DFT results

## c-BN (110), 8.9 Å film
hybrid DFT (HSE06) results
calculated minimum direct band gap: 4.184 eV
expt.: BN (hexagonal layered, P63/mmc): smallest direct gap 6.36 eV (film, 300 K, photocurrent excitation spectroscopy)

## HfSSe [P3m1], 2D sheet, 1 layer
optB88-vdW results
conduction band minimum below the vacuum level: 5.22 eV

## GaZr₂ [I4/mcm]
DFT (r2SCAN) results
electronic density of states near the Fermi level (within about 0.4 eV): 0.923 states/eV per atom

## Al₂Ga₂GeO₈ [C2/m], point defect V(O)⁰ (next to 2 Al and 1 Ge), 26-atom cell, from the pure elements
MACE-MPA-0 (machine-learned potential) results
formation energy: 5.40 eV

## AlGa₄InP₆ [P3m1], point defect V(Ga)⁰ (site 1 of 4), 36-atom cell
DFT (PBE) results
remark: doubtful: the moment doesn't fit the electron count, so bands are partly filled on this k-mesh
calculated maximum bandgap in the neighbourhood of the Fermi energy: 0.614 eV
calculated E_LUMO − E_HOMO: 0.000 eV

## 3R-MoSe₂, 2D sheet, 1 layer
optB86b-vdW results
conduction band minimum below the vacuum level: 3.92 eV

## BCa₃N₃ (110) [P4/mmm], 5.1 Å film
HSE06@PBE results
IP: 3.68 eV

## Ga₃InS₄ [P3m1], point defect P(S) (site 2 of 4), 1 in 16
hybrid DFT (HSE06) results
calculated maximum bandgap in the neighbourhood of the Fermi energy: 1.279 eV
calculated E_LUMO − E_HOMO: 0.175 eV
total spin magnetic moment of the cell: 0.998 μB
highest spin magnetic moment among all atomic sites: 0.219 μB